* alpha-tin(II) selenide: r²SCAN atomic volume 28.3 Å3/atom [observed: SnSe (Fm-3m): volume 27.27 Å³/atom (diffraction)]
* monoclinic Pb(SCN)2 (lead dithiocyanate) [#12]: r2SCAN+rVV10 atomic volume 19.4 Å3/atom [observed: Pb(SCN)2 (C2/c): volume 18.62 Å³/atom (diffraction)]
* orthorhombic ScNiSi [#62]: r²SCAN theoretical density 4.95 g/cm^3, ΔE vs. competing phases -45 meV/atom, cohesive energy per atom 5.36 eV per atom, density of states at the Fermi energy 0.43 per eV per atom
* orthorhombic Mg2SnS4 [#62]: r²SCAN net spin moment 0.00 μB/atom
* L12 ZrPt3: r²SCAN resistivity ρ at 300 K 11.2 μΩ-cm
* CsBaF3 [R3c]: r²SCAN static k value 9.6
* tetragonal MgBr2 (magnesium dibromide) [#122]: r2SCAN+rVV10 theoretical density 3.25 g/cm^3, cohesive energy per atom 3.20 eV per atom [observed: MgBr2 (P-3m1): cohesive energy 3.12 eV per atom (heats of formation); MgBr2 (trigonal, P-3m1): density 3.72 g/cm³]
* Hg2MoO4 [P2/c]: r2SCAN+U+rVV10 atomic volume 18.6 Å3/atom
* monoclinic CdZnP2S6 [#5]: r2SCAN+rVV10 net spin moment 0.00 μB/atom
* Tl4CaI2Br4 [P4/mnc]: r2SCAN+rVV10 atomic volume 34.2 Å3/atom
* monoclinic HgCdP4 [#7]: r2SCAN+rVV10 static k value 12.8
* RbAuBr4 [P21/c]: r²SCAN calculated direct gap E_g^dir 1.76 eV, calculated fundamental gap including spin–orbit effects 1.66 eV
* tetragonal RbAuS2 [#127]: r2SCAN+rVV10 net spin moment 0.00 μB/atom
* BaAl2S4 [I422], temperature: 300: r²SCAN r2SCAN-BTE phonon thermal conductivity at room temperature, maximised over all directions 9.67 W/(m K), isotropic average of the lattice thermal conductivity tensor at room temperature without isotopic disorder (phonon Boltzmann equation, r2SCAN meta-GGA) 4.68 W/(m K), four-phonon scattering fraction for heat-carrying modes at room temperature from the Boltzmann transport equation with r2SCAN 9 %, phonon mean free path at which the normalized cumulative κ_L reaches 0.5 (BTE with r2SCAN, T = 300 K) 13.0 nm
* monoclinic Rb2MgSiS4 [#5]: r²SCAN net spin moment 0.00 μB/atom
* Ba6PdPt [P312]: r²SCAN width of the energy window where the principal components of Re ε differ in sign 0.00 eV, chroma C* 18, lightness L* 79, colour coordinate a* -3, color coordinate b* 18, lowest plasma energy E_p over electric-field directions 1.86 eV
* Sr4Pt4GeP3 [R3]: r²SCAN formation enthalpy -1.19 eV per atom
* monoclinic TlBiO2 [#15]: r²SCAN calculated bandgap 1.76 eV
* trigonal MoReBC [#156]: r²SCAN net spin moment 0.00 μB/atom
* NaPtAs [P21/c]: HSE06, intrinsic part, bands filled at 300 K intrinsic spin Hall conductivity calculated with HSE06 124 ħ/e S/cm, HSE06 intrinsic SHC for a spin current polarized along its flow direction 151 ħ/e S/cm
* AcGeTe4 [Pmn21]: r2SCAN+D4 net spin moment 0.00 μB/atom
* cubic V3RhH [#221]: r2SCAN+rVV10 largest atomic magnetic moment 0.23 μB, μ_0M_s 0.22 T, absolute DOS spin polarization at E_F 8 %, energy of the lowest non-ferromagnetic order relative to the ferromagnetic state 5 meV per magnetic atom
* SrNi2Ge [P63/mmc]: r²SCAN phonon-limited resistivity along the most conductive direction at room temperature 7.85 μΩ-cm, electrical resistivity anisotropy ratio (max/min) 15.83, phonon-limited resistivity at 77 K from the Ziman formula (r2SCAN) 1.96 μΩ-cm, r2SCAN phonon-limited TCR at room temperature 0.36 % per K, r2SCAN Drude scattering time τ at room temperature 14.8 fs, intraband plasma energy at the r2SCAN level 5.39 eV
* Ta2CSe2 [R-3m]: r²SCAN root mean square Fermi velocity 4.57 10⁵ m/s, average plasma frequency parallel to the layers calculated with r2SCAN 2.29 eV
* CdMoTeO6 [P-421m]: r2SCAN+rVV10 net spin moment 0.00 μB/atom
* orthorhombic Sc3B2N3 [#65]: PBEsol, Reuss's bound at 300 K Reuss lower bound on the bulk modulus at room temperature from GGA-PBEsol 200 GPa
* rhombohedral ZnIn2GeO6 [#146]: HSE atomic volume 11.1 Å3/atom
* orthorhombic TiMoBC [#63]: r2SCAN+rVV10 net spin moment 0.00 μB/atom
* tetragonal NaZnP [#129]: G₀W₀@r2SCAN smallest direct quasiparticle gap from G0W0 on top of r2SCAN 1.98 eV, lowest direct bandgap relative to the fundamental bandgap (one-shot GW from r2SCAN) 0.00 eV
* monoclinic BaTeO3 (barium tellurite) [#11]: r²SCAN calculated Kane energy at the minimum direct band gap 0.75 eV
* trigonal Ti2Tl2C [#164]: r²SCAN formation enthalpy -0.40 eV per atom
* rhombohedral Hg3SnF6 [#148]: r²SCAN formation enthalpy -1.91 eV per atom